Simulation summary

orthorhombic SbSeI (space group No. 62) by RPBE (remark: it relaxed far from the starting structure) → highest vibrational frequency at Γ including longitudinal-transverse optical splitting 228 1/cm
orthorhombic Eu₃Sb₄S₉ (space group No. 62) by HSEsol → E_form -1.09 eV atom⁻¹
orthorhombic IrSe₂ (space group No. 62) by HSE06 → calculated smallest direct band-gap energy E_g,dir 1.16 eV
Ba2ZnWO6 (space group Fm-3m) by GGA-PBEsol (remark: of the electrons alone, at long wavelengths) → n 2.24, optical anisotropy Δn 0.000
BiPS4 (space group Ibca) by optB88-vdW → a-axis length 11.122 angstrom, cell length b 10.694 angstrom, lattice parameter c 19.602 angstrom; vs expt.: a = 10.601, b = 11.112, c = 19.661 Å (diffraction, on the paper's own axes)
Ti2InC (space group P63/mmc) by GGA-PBE → a-axis length 3.144 angstrom, lattice parameter c 14.214 angstrom; vs expt.: a = 3.13, c = 14.06 Å (MAX phase)
cubic CeS (space group No. 225) by r2SCAN+rVV10 → spin moment at the Ce site 1.01 μ_B; vs expt.: ordered moment 0.57 μB (for Ce)
monoclinic OsGe₂ (space group No. 12) by MACE-MPA-0 (a learned potential that was trained on PBE), at its own relaxed structure and not DFT's → volume per atom 15.9 A^3/atom
hydrophilite (CaCl₂) by r2SCAN0 → calculated bandgap 8.14 eV; vs expt.: band gap 10.5 eV (single crystal, XPS and quantum yield)
C (space group Fd-3m) by r2SCAN0 → calculated bandgap 6.20 eV; vs expt.: band gap 5.3 eV (diamond, 298 K)
alpha-SnSe (space group Pnma) by r2SCAN+D4 → a-axis length 11.668 angstrom, cell length b 4.122 angstrom, lattice parameter c 4.654 angstrom; vs expt.: a = 11.48, b = 4.15, c = 4.43 Å (orthorhombic Pnma layered, ceramic, 300 K, Pnma setting, XRD, on the paper's own axes)
natalyite (NaVSi₂O₆) by revTPSS → E_form -2.58 eV atom⁻¹
zircon-type DyVO₄ by vdW-DF3-opt2 → E_form -3.24 eV atom⁻¹
cubic BAs (space group No. 216), r2SCAN-optimized structure by mTASK → calculated bandgap 1.71 eV; vs expt.: band gap 1.82 eV (cubic (zinc blende), single crystal, 300 K, UV-visible absorption)
Bi2O2Se (space group I4/mmm) by r²SCAN → calculated bandgap 0.83 eV
rock-salt SrO by vdW-DF3-opt2 (remark: without LO-TO splitting) → ω_max(Γ) 213 1/cm; vs expt.: highest zone-centre phonon 224 cm⁻¹
AlB2-type MgB2 (space group P6/mmm) by optB86b-vdW → compression modulus 149 GPa; vs expt.: bulk modulus 151 GPa (X-ray powder diffraction in diamond anvil cell)
monoclinic Hg₂SO₄ (space group No. 13) by AM05 → volume per atom 17.8 A^3/atom; vs expt.: volume 16.61 Å³/atom (diffraction)
orthorhombic TlTaS₃ (space group No. 62), r2SCAN-optimized structure by G0W0 from r2SCAN → calculated smallest direct band-gap energy E_g,dir 1.33 eV; vs expt.: optical gap 0.78 eV (at an unstated temperature)
vacancy-ordered double perovskite Rb₂TeBr₆ (space group No. 225) by rVV10 → a-axis length 10.764 angstrom; vs expt.: a = 10.713 Å (X-ray diffraction)
orthorhombic Ca₂CuO₃ (space group No. 71) by r2SCAN, Reuss's bound, as under hydrostatic pressure → compression modulus 120 GPa
orthorhombic SrHfO₃ (space group No. 62) by r2SCAN+D4 → volume per atom 13.6 A^3/atom
orthorhombic La₃Ni (space group No. 62) by vdW-DF2 → total magnetic moment per atom 0.00 Bohr magnetons per atom
hexagonal Ti₂GaN (space group No. 194) by r²SCAN → compression modulus 171 GPa; vs expt.: bulk modulus 189 GPa (hexagonal, fit to compression data up to about 50 GPa)
cubic HoIr (space group No. 221) by B3LYP → a-axis length 3.433 angstrom; vs expt.: a = 3.383 Å (CsCl type)
rhombohedral Sn₄As₃ (space group No. 166) by revPBE → E_form -0.03 eV atom⁻¹
alpha-SnS (space group Pnma), on the r2SCAN+rVV10 structure by r2SCAN with spin-orbit coupling, by independent particles and with the shift to HSE06's gap, where absorption reaches 1 per μm (remark: by direct transitions alone, 0.39 eV above the indirect gap) → calculated optical band gap energy 1.55 eV; vs expt.: band gap 1.1 eV
åkermanite (Ca₂MgSi₂O₇) by HSE06 → volume per atom 12.8 A^3/atom; vs expt.: volume 12.81 Å³/atom (diffraction)
O'3-NaNiO2 (space group C2/m) by vdW-DF2 → spin moment at the Ni site 0.72 μ_B; vs expt.: ordered moment 1 μB (monoclinic Jahn-Teller distorted layered structure, powder, for Ni, neutron diffraction)
CrOCl (space group Pmmn) by rev-vdW-DF2 → spin moment at the Cr site 2.35 μ_B
rock-salt InTe by HSE06+D3 (remark: without LO-TO splitting) → ω_max(Γ) 96 1/cm
trigonal BaCu₂GeS₄ (space group No. 152) by LDA → E_form -0.89 eV atom⁻¹